DFT results

LDA predicts that the (100) surface plane of tetragonal TaNiAl2 [I-4m2] (film thickness 5.7 Å) (remark: doubtful: it includes the strain energy of another functional's geometry) has a surface energy γ of 2.38 J/m2.
PBE gives In at the Si position in beta-trisilicon tetranitride (1 of 12 replaced) (remark: doubtful: the moment doesn't fit the electron count, so bands are partly filled on this k-mesh) a total spin moment per cell of 0.669 μB and a maximum site-projected spin moment of 0.203 μB.
PBE gives Al at the Si position (site 3 of 3) in trigonal TaSiC2 [P3m1] (16.7% Al substitution) a density of states N(E) averaged over approximately EF ± 0.4 eV of 0.318 states/eV per atom.
PET-OMat-S (machine-learned potential) predicts that In3GaSb4 [Cm] has a GH of 18.13 GPa, an isotropic Young's modulus in the Voigt–Reuss–Hill (VRH) scheme of 46.71 GPa, an isotropic Poisson ratio (VRH) of 0.288, an empirical Vickers hardness estimate of 2.737 GPa, a longitudinal acoustic velocity (polycrystalline average) of 3.372 km s⁻¹ and a polycrystalline transverse sound velocity of 1.839 km s⁻¹.
vdW-DF-C09 predicts that P at the C position in tetragonal CsY2CAs [P4mm] (1 of 6 replaced) (remark: doubtful) has a total spin moment per cell of 0.245 μB and a maximum site-projected spin moment of 0.040 μB.
rigid-ion Morse (force field) predicts that orthorhombic zirconium(IV) oxide [Pca21] has a volume per atom of 11.4 Å³/atom. In the lab, it shows a volume of 11.28 Å³/atom (diffraction).
PET-OMAD-S (machine-learned potential) gives the (11-20) surface plane of trigonal ordered SnSi1.5Ge0.5C2 [P3m1] (film thickness 3.4 Å) a surface energy γ of 1.10 J/m2.
PBE+D3(BJ) predicts that a nanosheet of monoclinic HfPtSSe3 [Cm] (number of layers: 2) (remark: doubtful) has an electron affinity χ of 4.80 eV.
PBE gives the (010) surface plane of monoclinic bismuth orthoniobate [P2/c] (film thickness 17.2 Å) an electron affinity χ of 4.49 eV.
PBEsol predicts that MgZn2Cd2O5 [Cm] has an enthalpy of formation of -1.53 eV per atom.
r²SCAN gives the (110) surface plane of tetragonal ordered Na0.5Li0.5Cl [P4/mmm] (film thickness 10.7 Å) an electron affinity χ of 0.85 eV.
r²SCAN predicts that rhombohedral NaCrSe2 [R-3m] has a cell parameter a of 3.759 Å and a lattice parameter c of 20.24 Å. Experiment gives it a = 3.732 Å.
PET-MAD-S 1.6 (machine-learned potential) predicts that Sn substituting for Al in InAlSb2 [P3m1] (under -1.2% of biaxial strain in the (0001) plane, 1 in 9) has a substitution energy of 0.58 eV.
PBE gives the (110) surface plane of B2 HfRu (film thickness 11.3 Å) a density of states N(E) averaged over approximately EF ± 0.2 eV of 0.588 states/eV per atom.
PBEsol gives orthorhombic ordered Li2Sr0.5Ca0.5Nb2O7 [Amm2] an enthalpy of formation of -2.79 eV per atom.
r²SCAN gives the (010) surface plane of orthorhombic ordered In0.6Ga0.4P0.6As0.4 [Imm2] (film thickness 6.1 Å) a computed bandgap energy of 0.28 eV.
PBE+D3(BJ) predicts that monoclinic ordered Sb2Se0.5S1.5Te [Pm] has an enthalpy of formation of -0.27 eV per atom.
WC gives Br substituting for Se (site 2 of 3) in HfSnSSe3 [P3m1] (16.7% Br) (remark: doubtful) a total spin moment per cell of 0.391 μB and a maximum site-projected spin moment of 0.193 μB.
MACE-MPA-0 (machine-learned potential) predicts that the (100) surface plane of α-plumbic oxide (film thickness 7.6 Å) has a surface energy γ of 0.84 J/m2.
PBE predicts that the (001) surface plane of titanium(IV) oxide-B (film thickness 6.3 Å) has a surface energy γ of 0.38 J/m2. Experiment gives TiO2 (rutile, P42/mnm) a mean surface energy of 2.2 J/m² (anhydrous surface).
PBE predicts that the (0001) surface of FeCo2 [P-3m1] (12.1 Å film) has a density of states N(E) averaged over approximately EF ± 0.2 eV of 1.270 states/eV per atom, a near-EF spin polarization of -58.01 % and a maximum site-projected spin moment of 2.374 μB.
LDA gives the (001) surface plane of magnesium monoxide (film thickness 8.5 Å) a computed Eg (direct) of 3.587 eV. Experiment gives bulk MgO (Fm-3m) a band gap of 7.77 eV (reflectance).
PET-OMat-S (machine-learned potential) gives Ti substituting for Al in MgScAlO4 [R3m] (under +0.5% of biaxial strain in the (0001) plane (on the ordered crystal's own axes), 1 in 4) a substitution energy of 0.71 eV.
r²SCAN predicts that triclinic ordered Si0.5Ge0.5 [P-1] has a computed largest eigenvalue gap in the neighborhood of the Fermi level of 0.731 eV and a computed E_gap (HOMO-LUMO) of 0.731 eV. When Si0.5Ge0.5 (alloy, amorphous) is measured, the optical gap is 1.45 eV (film, hydrogenated a-Si,Ge:H, about 50 at.% Ge, glow discharge, Tauc plot).